First-principles data

Zr2CO (space group Imma) | LDA | density of states within about 0.4 eV of the Fermi level 0.305 states/eV per atom | energy relative to the R-3m order 36.88 meV/atom
Ge6O (space group P-31c) | PBEsol | density of states within about 0.4 eV of the Fermi level 0.423 states/eV per atom
TiW3Al2C2 (space group P-3m1), P-3m1 order with 0% unlike pairs | PBE | density of states within about 0.4 eV of the Fermi level 0.486 states/eV per atom
Mo4AlS8 (space group F-43m), +1.5% biaxial strain in the (001) plane | LDA (remark: doubtful: the average over energy may be far from the value at the Fermi level itself, and can even change the other way) | density of states within about 0.4 eV of the Fermi level 0.371 states/eV per atom
NaFe4Sb12 (space group Im-3), +3% biaxial strain in the (001) plane | PBE | density of states within about 0.4 eV of the Fermi level 0.659 states/eV per atom | spin polarisation near the Fermi level -67.02 % | largest spin moment on one atom 0.893 μB | energy relative to the unstrained cell 22.11 meV/atom | mean in-plane stress, positive in tension 4.849 GPa; vs expt.: unstrained NaFe4Sb12 (Im-3): ordered moment 0.25 μB (for Fe)
Co3Pt3Al2 (space group Fmmm), spins alternating (001) planes | PBEsol | density of states within about 0.4 eV of the Fermi level 1.160 states/eV per atom | largest spin moment on one atom 1.193 μB | energy relative to the ferromagnetic start 27.64 meV per Co atom
HfZrV2Si2Ge2 (space group Pmm2) | PBE | density of states within about 0.4 eV of the Fermi level 0.784 states/eV per atom
tungsten molybdenum rhenium sulfide WMo2ReS8 (space group P-6m2), biaxially strained by -1.2% in the (0001) plane | GFN1-xTB (tight binding) (remark: doubtful: it relaxed to a cell whose proportions differ from the given one's by over 8%) | density of states within about 0.4 eV of the Fermi level 0.219 states/eV per atom | energy relative to the unstrained cell 3.365 meV/atom | mean in-plane stress, positive in tension -2.492 GPa
lithium vanadium oxide Li8VO6 (space group R-3) | r2SCAN (remark: doubtful: the average over energy may be far from the value at the Fermi level itself, and can even change the other way) | density of states within about 0.4 eV of the Fermi level 0.191 states/eV per atom
Ta5MoC3N3 (space group P3m1), -2% [11-20] uniaxial strain | LDA | density of states within about 0.4 eV of the Fermi level 0.335 states/eV per atom | energy relative to the unstrained cell 7.596 meV/atom | uniaxial stress, positive in tension -11.84 GPa
TaNbW2As8 (space group Cm), -3% biaxial strain in the (100) plane | r2SCAN | density of states within about 0.4 eV of the Fermi level 0.289 states/eV per atom | energy relative to the unstrained cell 30.81 meV/atom | mean in-plane stress, positive in tension -9.899 GPa
delta3-MoN, (0001) in-plane biaxial strain of +1.6%, no out-of-plane cell relaxation | r2SCAN | density of states within about 0.4 eV of the Fermi level 0.360 states/eV per atom | mean in-plane stress, positive in tension 10.97 GPa
cobalt nickel silicide CoNi4Si10 (space group R-3m), +0.75% [0001] uniaxial strain | PBE | density of states within about 0.4 eV of the Fermi level 0.241 states/eV per atom | energy relative to the unstrained cell 0.489 meV/atom | uniaxial stress, positive in tension 1.652 GPa
tungsten vanadium selenide WVSe4 (space group P21/c), nonmagnetic calculation | r2SCAN+rVV10 | density of states within about 0.4 eV of the Fermi level 0.691 states/eV per atom
W8CoNiSi2 (space group P422) | LDA | density of states within about 0.4 eV of the Fermi level 0.562 states/eV per atom
barium strontium niobium oxide Ba2SrNb3O9 (space group P-3m1) | PBE | density of states within about 0.4 eV of the Fermi level 0.257 states/eV per atom